Computed values

Crystal; Space group; Case; Functional; Remark; Result; experiment
HgCd7S7Se; R3m; under uniaxial strain of +1% in the [0001] direction; Stillinger-Weber (force field); -; "energy relative to the unstrained cell 0.808 meV/atom; uniaxial stress, positive in tension 1.033 GPa"; -
V2ZrBaO8; P-3m1; -; DFT-PBEsol; -; "onset of strong absorption (10 per μm) 3.603 eV; reflectance at 589 nm 13.48 %; refractive index at 589 nm 2.160; refractive index at 193 nm 1.914"; -
PbZn3S4; R3m; -; DFT (LDA); doubtful: it includes the strain energy of another functional's geometry; formation energy -0.65 eV per atom; -
La2TaNbO8; P2; -; DFT-r2SCAN; -; calculated smallest direct gap 4.161 eV; -
V2Co4Si3Ge; Amm2; -; DFT-PBEsol; doubtful; volume 12.4 Å³ per atom; -
InRh2Mn; P4/mmm; (001) plane strained biaxially by +2%; DFT-r2SCAN; -; "lattice constant a 3.193 Å; lattice constant c 6.106 Å; density 10.02 g/cm³; mean distance to the nearest neighbour 2.709 Å; shortest distance from In to its first shell of neighbours 2.758 Å; longest distance from In to its first shell of neighbours 3.193 Å"; -
V2NiCoP4; P-3m1; -; PBEsol+DMFT; -; calculated band gap 0.00 eV; -
Sn2Zn4Te3Se3; C2/m; -; DFT-HSE06; -; calculated smallest direct gap 0.776 eV; -
double perovskite Ba2CdWO6; Fm-3m; at 3 GPa; HSE06@PBE; -; calculated band gap 4.80 eV; -
KRbH2S2O6; P1; under uniaxial strain of -3% in the [001] direction; PBEsol+D3; -; calculated smallest direct gap 4.912 eV; -
Co2Nb2SiGe; P-4m2; -; DFT-r2SCAN; -; calculated smallest direct gap 1.535 eV; -
BiCuBa; P63/mmc; -; WC; -; volume 29.4 Å³ per atom; volume = 30.43 Å³/atom (diffraction)
Ni2Ru6Sc3Mg; R3m; lattice fixed to that of YSc3Ru6Ni2; DFT-r2SCAN; -; density of states within about 0.4 eV of the Fermi level 0.826 states/eV per atom; -
MnCo2Pb; Fm-3m; +0.75% uniaxial strain along [001]; DFT-r2SCAN; -; volume 14.1 Å³ per atom; -
Sc2Te3 (scandium(III) telluride); Fddd; pressurized to 1 GPa; DFT-HSE06; -; "longest distance from Sc to its first shell of neighbours 2.930 Å; change in volume -2.457 %"; -
tetragonal CuSrO2; -; pressurized to 4 GPa; DFT-r2SCAN; -; "density of states within about 0.2 eV of the Fermi level 0.171 states/eV per atom; mean Fermi velocity 6.976 10⁵ m/s"; -